Calculated properties

zinc-blende InP (F-43m), +2% uniaxial strain along [111] by GGA-PBEsol => bulk modulus B_0 64 GPa; vs experiment: unstrained InP (F-43m): bulk modulus = 72.7 GPa
Si2CSn (Fmm2), +1% uniaxial strain along [001] by GGA-PBEsol => bulk modulus B_0 97 GPa
AlB3As4 (P-43m) by PET-OMAD-S (machine-learned potential) => bulk modulus B_0 108 GPa
cubic CN3Zr4 (Pm-3m) by GGA-PBEsol => bulk modulus B_0 262 GPa
tetragonal GeSiW (I4mm) by GGA-PBEsol => bulk modulus B_0 211 GPa
matlockite (PbFCl) (P4/nmm) by GGA-PBEsol => bulk modulus B_0 58 GPa
orthorhombic Ni2ScSi2 (Fmmm) by GGA-PBEsol => bulk modulus B_0 155 GPa
hcp yttrium by GGA-PBEsol => bulk modulus B_0 43 GPa; vs experiment: bulk modulus = 41.17 GPa (single crystal, ultrasonic pulse-echo elastic constants of Smith and Gjevre)
hexagonal Li3Na3Sb2 (P-6m2) by GGA-PBEsol => bulk modulus B_0 24 GPa
tetragonal AlAs2B (P-4m2), (001) plane strained biaxially by +2% by GGA-PBEsol => bulk modulus B_0 86 GPa
hexagonal N4VW3 (P-6m2) by r²SCAN => bulk modulus B_0 384 GPa
tetragonal LaNi2B2C (lanthanum nickel borocarbide) (I4/mmm) by GGA-PBEsol => bulk modulus B_0 181 GPa